According to PET-OMAD-S (machine-learned potential), WO3 in P-421m has an atomic volume of 14 Å^3/atom. In the lab, WO3 (P21/c) shows a volume of 13.22 Å³/atom (diffraction).
At the GGA-PBEsol level, the V-Rh-Pt compound V4RhPt in F-43m shows an atomic volume of 13 Å^3/atom.
According to r2SCAN+D3(BJ), SnPt2SSe5 in P3m1 (-2.4% biaxial strain in the (0001) plane) has an atomic volume of 22 Å^3/atom.
According to HSE06, Be2 Bi1 P3 Si2 in C2 has an atomic volume of 19 Å^3/atom.
According to rigid-ion Morse (force field), the barium strontium oxide BaSr2O3 in Immm (ordered Immm structure) has an atomic volume of 18 Å^3/atom.
According to GGA-PBEsol, Al4MnPd5 in P4/mmm (remark: not the ground state) has an atomic volume of 14 Å^3/atom.
At the rev-vdW-DF2 level, As1 S2 in C2/m ([010] axis strained uniaxially by +2%) shows an atomic volume of 23 Å^3/atom.
According to GGA-PBEsol, Pt5PbP in P4/mmm (-2.4% biaxial strain in the (110) plane) has an atomic volume of 16 Å^3/atom.
At the MACE-MPA-0 (machine-learned potential) level, the barium copper phosphide BaCu2P2 in P4/nmm shows an atomic volume of 19 Å^3/atom.
According to HSE06, Cr7Si in Pm-3 has an atomic volume of 11 Å^3/atom.
According to r²SCAN, the yttrium scandium nitride YScN2 in C2/m has an atomic volume of 13 Å^3/atom.
At the MACE-MPA-0 (machine-learned potential) level, the lithium neptunium sulfide Li3NpS4 in C2/c shows an atomic volume of 19 Å^3/atom.